DFT results

Compound, Space group, Theory, Remark, Volume [Å³ per atom], experiment
Rb2PbSn2Se4, C2/m, HSE06, -, 33.3, -
CoPt2Cu, P4/mmm, EAM (force field), -, 12.9, -
Ir1 W1, Cmmm, HSE06, -, 14.9, Ir1 W1 (Pmma): volume 14.78 Å³/atom (diffraction)
Mg1 Sn1 Sr1, Pnma, PET-OMat-S (machine-learned potential), -, 29.9, volume 29.35 Å³/atom (diffraction)
Au1 Mg4 Pd3, R-3m, PET-OMAD-S (machine-learned potential), -, 15.9, -
Bi3 Li12 O16 Ta1, R3m, r2SCAN, -, 10.0, -
Al1 Ga1 Pt2 Sr2, Ibam, PBEsol, -, 22.8, -
zinc-blende MgS, -, r2SCAN, -, 22.6, MgS (Fm-3m): volume 17.61 Å³/atom (diffraction)
CrRu2, C2/m, PBEsol, -, 12.7, -
Bi1 Ca1 Li1, Pnma, HSE06, -, 26.0, -
Au2 N1 Sr4, I4/mmm, r2SCAN, -, 29.5, -
Fe6 Ge6 Sc1, P6/mmm, PBEsol, not the ground state, 12.9, volume 13.66 Å³/atom (diffraction)
Al1 As2 Ga2 N1, Cm, r2SCAN, -, 18.2, -
Mo3 Ni1 Ru2, P-6m2, PBEsol, -, 13.9, -
Cl1 Ni1 O3 Sr2, P4/nmm, PBEsol, -, 14.9, -
Cu1 Ir2 Zn3, P2/m, r2SCAN, -, 13.3, -
PbGeTe6, P4/mmm, PBEsol, -, 30.6, -
Cs2 Sn1 Te4 Zn1, I-42m, PET-MAD-S 1.6 (machine-learned potential), -, 38.7, -
C1 N2 Nb3, P21, r2SCAN, -, 10.8, -
Au5 Cu6 Ni1, Cmmm, r2SCAN, -, 13.9, -
N4 Sc1 Zr3, Pm-3m, r2SCAN, -, 11.9, -
Ni6 Pt1, R-3, EAM (force field), -, 11.1, -
Hf1 S2 Se2 Zr1, C2/m, r2SCAN+rVV10, -, 24.2, -
Cd1 Cs2 O4 Ti1, I-4, r2SCAN, -, 20.5, -
Nb1 Sb1 Zr1, Fmmm, PET-OMat-S (machine-learned potential), -, 21.4, -
Fe1 S6 Ta2, Cm, PET-OMat-S+D3(BJ) (machine-learned potential), -, 17.4, -
Cr5 Rh1, P4/mmm, r2SCAN, doubtful, 13.2, -
CaPt2, P63/mmc, PBEsol, -, 18.4, -
Al1 Au1 Ti1, I4mm, PBEsol, -, 15.9, -
C3 Si2, Cm, r2SCAN, -, 9.7, -
Ir3 Sc4, R-3m, PBEsol, -, 18.2, -
Cd4 Mg1 S3 Te2, I-4m2, PBEsol, -, 28.0, -